Re3Se4Cl (P-1)
functional: PBE+D3(BJ)
average volume per atom: 22 Å3/atom

sodium tantalum oxide (Cmcm)
functional: CHGNet 0.3.0 (machine-learned potential)
average volume per atom: 17 Å3/atom
measured: NaTaO3 (Pnma): volume 12.54 Å³/atom (diffraction)

HfSSe (P3m1)
functional: PBE+D3(BJ)
average volume per atom: 23 Å3/atom

WCuAl4 (Cmme)
functional: GGA-PBEsol
average volume per atom: 16 Å3/atom